Calculated properties

C₁₃H₁₀FNO (P2₁) by r²SCAN+rVV10 => E_above_hull 225 meV/atom, cohesive energy per atom 5.25 eV atom⁻¹, calculated density 1.49 g/cm³
Li2AuBi (F-43m) by DFT-r2SCAN => number of electrons in occupied 5d states per Au atom 9.7, centre of gravity of the occupied Au 5d states with respect to the Fermi energy -5.21 eV, number of electrons in occupied 6s states per Bi atom 1.8, centre of gravity of the occupied Bi 6s states with respect to the Fermi energy -11.78 eV, number of electrons in occupied 6p states per Bi atom 4.2, centre of gravity of the occupied Bi 6p states with respect to the Fermi energy -3.53 eV
LiLuF4 (I41/a) by DFT-r2SCAN => mean net atomic charge of Li from Bader analysis 0.92 e, mean net atomic charge of Lu from Bader analysis 2.38 e, mean net atomic charge of F from Bader analysis -0.82 e
SrCa2Te3 (P-3m1) by r²SCAN + SOC => spin-splitting energy ΔE (VB) 0.00 meV, valence-band spin-splitting coefficient α 0.00 eV Å, spin splitting of the conduction band 0.00 meV, CB spin-splitting coefficient α 0.00 eV Å
Cu2NpI6 (C2/m) by r²SCAN+U+rVV10 => Np spin moment magnitude (with SOC) 3.31 Bohr magnetons, net spin magnetic moment including spin–orbit interaction 3.16 μB per formula unit
ZrSr₆O₈ (Fm3̄m) by DFT-HSE06 => computed smallest valence-to-conduction band separation at the same k-point 5.32 eV, computed Eg^SOC 5.29 eV
Mn₂Fr₃Br₈ (R3̄m) by r²SCAN+U+rVV10 => computed band gap 0.00 eV
NbZr₃Sc₂N₆ (C2/m) by DFT-r2SCAN => real part ε1 of the complex permittivity for 633 nm light -12, imaginary part of the dielectric constant at a wavelength of 633 nm 4.3
Ga₂Ba₃Si₃ (Cmcm) by DFT-r2SCAN => barium 5d density of states at the Fermi energy per eV per barium atom 0.30, gallium 4s density of states at the Fermi energy per eV per gallium atom 0.016, gallium 4p density of states at the Fermi energy per eV per gallium atom 0.11, silicon 3p density of states at the Fermi energy per eV per silicon atom 0.24
MnMgGe₂O₆ (C2/c) by r²SCAN+U => E_above_hull 0.0 meV/atom, calculated density 4.68 g/cm³
YAgTeS (R-3m) by DFT-HSE06 => computed smallest valence-to-conduction band separation at the same k-point 2.73 eV, computed Eg^SOC 2.00 eV, computed minimum direct band gap with spin-orbit coupling 2.52 eV
Mn₂WV₆ (C2/m) by DFT-r2SCAN => position of the reflectivity dip 420 nm, R_min at the reflectivity dip 56 %
Ta₂Sr₃Li₆O₁₁ (Pmma) by DFT-HSE06 => computed band gap 5.81 eV
Au2ZrGa (Fm-3m) by DFT-r2SCAN => mean atoms-in-molecules (AIM) basin volume for Au 22.2 Å3, mean atoms-in-molecules (AIM) basin volume for Zr 13.3 Å3, mean atoms-in-molecules (AIM) basin volume for Ga 14.8 Å3
GaZn₆Au₅ (Cmmm) by DFT-r2SCAN => unscreened Drude plasma energy 7.54 eV, lowest principal unscreened plasma frequency 7.20 eV, lowest plasmon excitation energy 11.71 eV, plasmonic quality factor −ε1/ε2 at 633 nm 1.0, total solar absorptance of an opaque surface 18 %, daylight transmission at 10 nm thickness 19 %
CsSc(HPO4)2 (P21/c) by DFT-r2SCAN => average volume per atom 12.9 Å³ per atom; vs experimental value: volume = 12.88 Å³/atom (295 K, diffraction)